Simulation summary

AlIrTa [P-62m, hexagonal] by MS1 -> calculated band gap 0.00 eV
ordered HgS₀.₇₅Se₀.₂₅ [P3m1, trigonal] by r²SCAN -> calculated band gap 0.00 eV
Al₃Co₄Ge [P4/mmm, tetragonal], biaxially strained by -3% in the (001) plane by PBEsol+DMFT -> calculated band gap 0.00 eV
K3AgC4N4 [R3c] by M06-SX -> calculated band gap 6.20 eV
C₂HfTa₂ [Immm, orthorhombic] by HISS+SOC -> calculated band gap 0.00 eV
HfPtS₄ [P-3m1, trigonal] by HSE06+D3(BJ) -> calculated band gap 1.38 eV
Br₆PRb [C2/m, monoclinic] by HSE06 -> calculated band gap 1.57 eV
HgMgS₃Zn [Cm, monoclinic] by HSE06 -> calculated band gap 1.96 eV
BaAl4GeSi2 [P4/mmm] by HSE06 -> calculated band gap 0.00 eV
ordered Cd₀.₁₂₅Mg₀.₈₇₅S₀.₆₂₅Se₀.₃₇₅ [P3m1, trigonal] by sX-LDA -> calculated band gap 2.83 eV
As₄BiGa₂In₃ [R3m, rhombohedral] by r²SCAN -> calculated band gap 0.00 eV
Ba2Ca2SiGeO8 [Pm] by GW (G0W0@r²SCAN) -> calculated band gap 6.31 eV
BiCdPSi [I2₁2₁2₁, orthorhombic], uniaxial strain ε = +2.4% along [010] by LDA -> calculated band gap 0.00 eV
BaMg₃N₄Sn [Cm, monoclinic] by TASK -> calculated band gap 2.26 eV
Cs5AgBr4 [I4/mmm] by r²SCAN -> calculated band gap 1.82 eV
Cl₂O₂Sr₂Zn [I4/mmm, tetragonal] by r²SCAN -> calculated band gap 2.35 eV; vs lab value: band gap = 3.66 eV (powder, 295 K, diffuse reflectance)
ordered Mg₀.₂Cd₀.₈S [R3m, rhombohedral], biaxially strained by -3.6% in the (11-20) plane by optB88-vdW -> calculated band gap 1.20 eV
AlCu₂Ir [P4mm, tetragonal] by HSE06 -> calculated band gap 0.00 eV
N₂STi₂ [P-3m1, trigonal], at the lattice parameters of Hf₂N₂S by HSE06 (remark: doubtful) -> calculated band gap 0.45 eV
As₂Zn [I4₁22, tetragonal] by SCAN -> calculated band gap 0.61 eV; vs lab value: As2Zn (P21/c): band gap = 0.92 eV
PN2F5 [P1] by optB86b-vdW -> calculated band gap 7.51 eV
ordered Ga₀.₇₅Al₀.₂₅P [R3m, rhombohedral], -2.4% uniaxial deformation along [0001], cell otherwise fixed by HSEsol -> calculated band gap 1.92 eV
ordered Cd₀.₇₅Zn₀.₂₅O [P-43m, cubic], biaxially strained by -0.5% in the (110) plane by HSE06 -> calculated band gap 1.22 eV; vs lab value: unstrained Cd0.75Zn0.25O (alloy, Fm-3m): optical gap = 2.8 eV
Ga2B4As3Sb3 [P3m1], +2% biaxial strain in the (0001) plane, other dimensions held by M08-SO -> calculated band gap 2.88 eV
Cd₃S₂Se₄Zn₃ [P3m1, trigonal] by MS-B86bl -> calculated band gap 1.07 eV
SnGe [P-6m2], -0.75% uniaxial strain along [0001] by optB86b-vdW -> calculated band gap 0.00 eV
ordered Sn₀.₅Si₀.₅O₂ [Cmmm, orthorhombic], biaxially strained by -3% in the (001) plane by DD-r²SCANH -> calculated band gap 6.00 eV
AgNi₇ [Fm-3m, cubic] by LDA -> calculated band gap 0.00 eV
ordered Hf₀.₅Ti₀.₅GeO₄ [Cmm2, orthorhombic] by HSE06 -> calculated band gap 3.58 eV
ordered Mg₂Sn₀.₅Si₀.₅O₄ [P3m1, trigonal] by TASK -> calculated band gap 4.72 eV
HfRuSi [Pnma] by PBEsol -> calculated band gap 0.00 eV
F₆MoSr [C2/m, monoclinic], biaxially strained by -0.75% in the (100) plane by HSE06 (remark: doubtful) -> calculated band gap 2.19 eV